Simulation summary

GGA-PBEsol run on hafnium titanate (HfTiO₄) (I-4m2) finished: formation energy = -3.28 eV/atom; vs measured: HfTiO4 (orthorhombic alpha-PbO2 type, disordered, Pbcn): formation enthalpy -2034 kJ/mol, or -3.513 eV/atom (powder, 298 K, oxide-melt solution calorimetry with tabulated oxide enthalpies)
GGA-PBEsol run on WGeSi₂O₈ (Pm) (remark: doubtful: it includes the strain energy of another functional's geometry) finished: formation energy = -2.23 eV/atom
SevenNet-0 (machine-learned potential) run on WZr3Si2Ge2 (Pm) finished: formation energy = -0.62 eV/atom
GGA-PBE run on RbLaHf₂S₆ (P4/mmm) finished: formation energy = -1.67 eV/atom
GGA-PBE run on Bi₂RuAlO₆ (P4/mmm) finished: formation energy = -1.35 eV/atom
DFT-LDA run on InLiP2O6 (C2) (remark: doubtful: it includes the strain energy of another functional's geometry) finished: formation energy = -2.09 eV/atom
MACE-MPA-0 (machine-learned potential) run on Cs₂Zn₃N₂O (P6/mmm) finished: formation energy = -0.05 eV/atom
PET-MAD-S 1.6 (machine-learned potential) run on zirconium carbide (ZrC) (P6₃/mmc) finished: formation energy = -0.85 eV/atom; vs measured: ZrC (Fm-3m): formation enthalpy -44.4 kcal/mol (298 K)
MACE-MPA-0+D3(BJ) (machine-learned potential) run on Na2ZnPbO4 (C2221) finished: formation energy = -1.45 eV/atom
GGA-PBE run on ScIn₃O₆ (R-3) finished: formation energy = -2.04 eV/atom
LAK run on TiNb₄VN₆ (Pmm2) (remark: doubtful: it includes the strain energy of another functional's geometry) finished: formation energy = -1.16 eV/atom
WC run on germanium carbide (GeC) (P6₃/mmc) finished: formation energy = 1.28 eV/atom
PET-OMat-S (machine-learned potential) run on GePb7 (P-43m) finished: formation energy = 0.29 eV/atom
RPBE run on HfZrTi4N6 (P3m1) (remark: doubtful: it includes the strain energy of another functional's geometry) finished: formation energy = -1.73 eV/atom
GGA-PBE run on AgSbOSe (P3m1) (remark: doubtful: it includes the strain energy of another functional's geometry) finished: formation energy = -0.14 eV/atom
r²SCAN run on HgSnSTe (P4/mmm) finished: formation energy = -0.12 eV/atom